Computed values

PET-MAD-S 1.6 (machine-learned potential) run on Ga3NPAs (Imm2) finished: min. optical phonon freq. at Γ (imag. as negative) = 81.72 1/cm
PBE run on orthorhombic CrAs finished: cell volume per atom = 16 Å³/atom; vs experimental value: volume = 15.57 Å³/atom (diffraction)
MACE-MPA-0+D3(BJ) (machine-learned potential) run on LaAlO3 (Imma, orthorhombic) finished: structural energy difference relative to the Pm-3m form = -5.35 meV per atom
rev-vdW-DF2 run on CdPbSbCl (P3m1, trigonal) finished: density of electronic states g(E) within roughly 0.2 eV on either side of the Fermi level = 0.354 states/eV per atom
LDA run on Pd2Au3 (P4/mmm, tetragonal) finished: cell volume per atom = 16 Å³/atom
PBEsol run on Li2HSCl (Imma, orthorhombic) finished: average ε_∞ = 2.740, orientationally averaged refractive index in the long-wavelength limit = 1.655
SevenNet-0 (machine-learned potential) run on InBi (F-43m) finished: cell volume per atom = 40 Å³/atom; vs experimental value: InBi (P4/nmm): volume = 29.88 Å³/atom (diffraction)
MACE-MPA-0 (machine-learned potential) run on ilmenite-type MgSnO3 (R-3) finished: bulk modulus B = 147 GPa
LDA run on Ge8SSe7 (Cm) finished: reciprocal of the direction-averaged inverse hole effective mass = 0.392 m0
PBE run on ordered Mg0.75Zn0.25O (Pm-3m, cubic) finished: cell volume per atom = 10 Å³/atom
PBE+U run on Fe4SiO7 (P3) finished: formation enthalpy = -2.0 eV/atom
LDA run on Na3InF6 (Fm-3m, cubic) finished: effective mass of electrons = 0.55 m0
LDA run on GeC (Fm-3m, cubic), using the SiC cell parameters finished: density of electronic states g(E) within roughly 0.2 eV on either side of the Fermi level = 0.256 states/eV per atom, mean Fermi velocity ⟨v_F⟩ = 6.573 10⁵ m/s
LDA (VWN) run on TiNbRu4PtAl3 (Amm2) (remark: doubtful) finished: density of electronic states g(E) within roughly 0.2 eV on either side of the Fermi level = 0.248 states/eV per atom
PW91 run on Au3Ag3Sn2 (P-6m2, hexagonal) (remark: doubtful) finished: density of electronic states g(E) within roughly 0.2 eV on either side of the Fermi level = 0.258 states/eV per atom
PBE run on cubic double perovskite Cs2AgInBr6, at p = 3 GPa (remark: without LO-TO splitting) finished: highest phonon wavenumber at q = 0 (without LO–TO splitting) = 186 1/cm
PET-OMat-S (machine-learned potential) run on TaCrMo2P4 (Pmm2, orthorhombic) finished: formation enthalpy = -0.7 eV/atom
PBEsol run on Ti3NbCo8 (P-4m2, tetragonal), +2% [110] uniaxial strain, lateral dimensions fixed finished: avg. NN distance r_NN = 2.448 Å, smallest first-neighbour distance of titanium = 2.696 Å, distance from Ti to its farthest first-shell neighbor = 2.881 Å
LDA run on Ba3SrNb2O9 (P-3m1, trigonal), +1.5% (0001) biaxial strain finished: cell volume per atom = 15 Å³/atom; vs experimental value: unstrained Ba3SrNb2O9 (P63/mmc): volume = 16.33 Å³/atom (diffraction)
GFN1-xTB (tight binding) run on WMo2S4TeSe, nanosheet, in-plane ε_xx = ε_yy = -3% finished: computed minimum direct band gap = 1.687 eV
r2SCAN run on NaNb4O5F (P4/mmm, tetragonal), -1% (001) biaxial strain finished: lattice parameter along the a axis = 4.112 Å, c = 8.283 Å, volumetric mass density = 5.852 g/cm3, avg. NN distance r_NN = 2.142 Å, smallest first-neighbour distance of fluorine = 2.146 Å, distance from F to its farthest first-shell neighbor = 2.146 Å
HSE03 run on BaAl2HfO6 (R32, rhombohedral), using the BaAl2TiO6 cell parameters finished: computed VBM–CBM gap = 4.4 eV
SevenNet-l3i5 (machine-learned potential) run on CaMnTe2 (C2/m, monoclinic) finished: formation enthalpy = -0.8 eV/atom
PBE run on Sc3Ta3Cd2 (P-4m2, tetragonal), -1% (100) biaxial strain finished: density of electronic states g(E) within roughly 0.2 eV on either side of the Fermi level = 0.768 states/eV per atom, E_strained − E_unstrained = 2.041 meV per atom, mean in-plane stress (negative in compression) = -1.510 GPa
PBEsol run on Nb5C2N3 (R-3m, rhombohedral), +1.2% (0001) biaxial strain finished: computed VBM–CBM gap = 0.0 eV
PBEsol run on cadmoselite (CdSe), -0.75% (0001) biaxial strain finished: min. optical phonon freq. at Γ (imag. as negative) = 32.41 1/cm
PBEsol run on ScMgGe (P6_3/mmc, hexagonal) finished: density of electronic states g(E) within roughly 0.2 eV on either side of the Fermi level = 0.406 states/eV per atom
PBE run on Fe7Co6Ni (P2/m), -1% biaxial strain in the (001) plane finished: distance from Co to its farthest first-shell neighbor = 2.474 Å, strain along the (001) plane normal = 1.218 %
PBE+rVV10L run on LaOBiS2 (P4/nmm, tetragonal) finished: computed minimum direct band gap = 0.877 eV; vs experimental value: band gap = 1.1 eV (layered BiS2-type, ceramic, 300 K, ultraviolet photoemission)
PBEsol run on MnCoTi2O6 (R3, rhombohedral) (remark: not the ground state) finished: volumetric mass density = 5.270 g/cm3, avg. NN distance r_NN = 1.929 Å, lattice parameter along the a axis = 4.890 Å, c = 13.95 Å, ⟨d_NN⟩ (Co site, 6-fold coordination) = 2.062 Å
EAM (force field) run on CoPtNi2 (Pmmm, orthorhombic) finished: min. optical phonon freq. at Γ (imag. as negative) = 89.57 1/cm
LDA run on ordered HfSn0.5Si0.5O4 (I-4m2, tetragonal) finished: bulk modulus B = 227 GPa